Calculated properties

## Mn7Fe2Sb8 [P3m1, trigonal]
r2SCAN results
net spin moment: 1.85 Bohr magnetons per atom

## LiBiSe2 [P-3m1, trigonal]
an optimally tuned hybrid with spin-orbit coupling results
calculated VBM–CBM gap: 0.94 eV

## Ba3CoS5 [I4/mcm, tetragonal]
r2SCAN results
cell volume per atom: 26.9 A^3/atom

## LaFeSi [P4/nmm, tetragonal]
r2SCAN+rVV10 results
D_calc: 6.06 g/cm3
E_compound − E_competing phases: 67 meV/atom
atomisation energy per atom: 5.14 eV per atom
electronic density of states at the Fermi level N(E_F): 0.73 per eV per atom

## SrMn2O4 [C222_1, orthorhombic]
r2SCAN+U+rVV10 results
net spin moment: 0.00 Bohr magnetons per atom

## Ca2BN2Cl [R-3m, rhombohedral]
PBEsol results
calculated VBM–CBM gap: 3.06 eV
expt.: Ca2BN2Cl (Pnma): band gap 3.99 eV (powder, diffuse reflectance)

## Tl2SnS3 [Cmc2_1, orthorhombic]
r2SCAN results
D_calc: 5.97 g/cm3
E_compound − E_competing phases: 18 meV/atom
atomisation energy per atom: 3.20 eV per atom
expt.: Tl2SnS3 (monoclinic, C2/m): density 6.3 g/cm³ (calculated from lattice parameters, X-ray density)

## LiSrLaFeO6 [F-43m, cubic]
r2SCAN+U results
formation energy: -2.37 eV per atom

## LuY3 [Pm-3m, cubic]
r2SCAN results
formation energy: 0.09 eV per atom

## InSBr [Pmn21]
r2SCAN results
formation energy: -0.84 eV per atom

## CsIn3O5 [Pnma, orthorhombic]
r2SCAN results
cell volume per atom: 15.7 A^3/atom

## CaMnFeGe2 [Cmme, orthorhombic]
r2SCAN results
net spin moment: 0.00 Bohr magnetons per atom

## LiAlTe2 [I-42d]
HSEsol results
calculated VBM–CBM gap: 2.96 eV

## Na7Cu4As4 [Pm, monoclinic]
r2SCAN results
D_calc: 3.63 g/cm3
E_compound − E_competing phases: 63 meV/atom
atomisation energy per atom: 2.70 eV per atom
electronic density of states at the Fermi level N(E_F): 0.34 per eV per atom

## CrOF2 [C2/c, monoclinic]
r2SCAN+U+rVV10 results
cell volume per atom: 11.0 A^3/atom

## RbCuS2 [Cmcm, orthorhombic]
r2SCAN results
calculated VBM–CBM gap: 1.07 eV

## Li2LuScO4 [I-4m2, tetragonal]
r2SCAN results
D_calc: 5.63 g/cm3
E_compound − E_competing phases: 15 meV/atom
atomisation energy per atom: 6.06 eV per atom

## FeBr2·2H2O [C2/m, monoclinic]
r2SCAN+rVV10 results
net spin moment: 0.00 Bohr magnetons per atom

## PdTa2S6 [C2/m, monoclinic]
r2SCAN+rVV10 results
formation energy: -0.98 eV per atom

## Tm(OH)3 [P1, triclinic]
optB86b-vdW results
cell volume per atom: 9.3 A^3/atom

## NaAgH2 [C2/c]
r2SCAN results
cell volume per atom: 15.7 A^3/atom

## Ba4Cu3MnO8 [P4_2/mmc, tetragonal]
r2SCAN+U results
calculated VBM–CBM gap: 0.08 eV

## L12 TiAl3 [Pm-3m, cubic]
r2SCAN results
net spin moment: 0.00 Bohr magnetons per atom

## K3NbO4 [I-42m, tetragonal]
r2SCAN results
formation energy: -2.35 eV per atom

## MgCo7 [Im-3m, cubic]
r2SCAN results
calculated VBM–CBM gap: 0.00 eV

## NaCuCd3S4 [R3m, rhombohedral]
r2SCANh results
calculated lowest direct bandgap: 0.87 eV
D_calc: 4.56 g/cm3
E_compound − E_competing phases: 9 meV/atom

## Cu2MnSnSe4 [I-4, tetragonal]
r2SCAN+rVV10 results
calculated lowest direct bandgap: 0.22 eV
expt.: band gap 0.88 eV (kesterite, direct)

## B20 CoSi
r2SCAN results
D_calc: 6.86 g/cm3
atomisation energy per atom: 5.18 eV per atom
electronic density of states at the Fermi level N(E_F): 0.14 per eV per atom
expt.: density 6.506 g/cm³ (FeSi type)

## ordered NiSn0.2Si0.8 [Cmc2_1, orthorhombic]
PBEsol results
net spin moment: 0.00 Bohr magnetons per atom

## Li2NpO3 [Cmmm]
r2SCAN results
net spin moment: 0.00 Bohr magnetons per atom

## RbCu2VS4 [Ama2, orthorhombic]
r2SCAN+rVV10 results
net spin moment: 0.00 Bohr magnetons per atom

## Pd2ZrF8 [I422, tetragonal], spin polarisation off
r2SCAN results
shear modulus μ: 36 GPa
Young modulus: 90 GPa